| Compound | Space group | System | Functional | Remark | Calculated direct gap Eg,dir [eV] | experimental value |
|---|---|---|---|---|---|---|
| BiSbSeTe2 | R3m | ultrathin sheet, 3 layers | HSE06@PBE | - | 0.501 | - |
| ordered In0.5Ga0.5S | R3m | ultrathin sheet, 2 layers | PBE+D3(BJ) | - | 1.430 | - |
| boron nitride (BN) | Fmm2 | ultrathin sheet, 1 layer | rev-vdW-DF2 | - | 4.690 | BN (hexagonal (layered), P63/mmc): smallest direct gap = 6.42 eV (film, 300 K, photocurrent excitation spectroscopy) |
| ordered In0.8Ga0.2As | Imm2 | (100) surface plane, 8.6 Å film | PBE | - | 0.839 | In0.8Ga0.2As (alloy, zinc blende, F-43m): band gap = 0.56 eV (film, 77 K, photoluminescence) |
| WSSe | Imm2 | ultrathin sheet, 1 layer | r²SCAN+rVV10 | - | 1.821 | WSSe (alloy, P63/mmc): optical gap = 1.77 eV (1 layer, micro-photoluminescence peak) |
| scheelite strontium tungstate | I41/a | (001) surface plane, 11.8 Å film | HSE06@PBE | - | 6.187 | - |
| beta-germanium(IV) nitride | P63/m | (0001) surface plane, 7.7 Å film | PBE | - | 0.748 | - |
| BaHfN2 | R3m | - | GLLB-SC | - | 4.120 | BaHfN2 (P4/nmm): smallest direct gap = 2.18 eV (298 K, diffuse reflectance) |
| ordered Sr0.5Ca0.5O | P-6m2 | - | HSE06+D3(BJ) | - | 4.901 | - |
| beta-Si3N4 | P63/m | (0001) surface, 4.4 Å film | r²SCAN+D3(BJ) | - | 1.808 | bulk Si3N4 (c (cubic), Fd-3m): band gap = 4.8 eV |
| Be2BiI | P3m1 | (11-20) surface, 4.1 Å film | PBEsol | doubtful: the cells may differ in a second way, such as a distortion that only some of them made, so their differences needn't come from the stated change | 2.232 | - |
| Hg2Zn3S4Se | R3m | (11-20) surface plane, 7.9 Å film | PBEsol | - | 1.434 | - |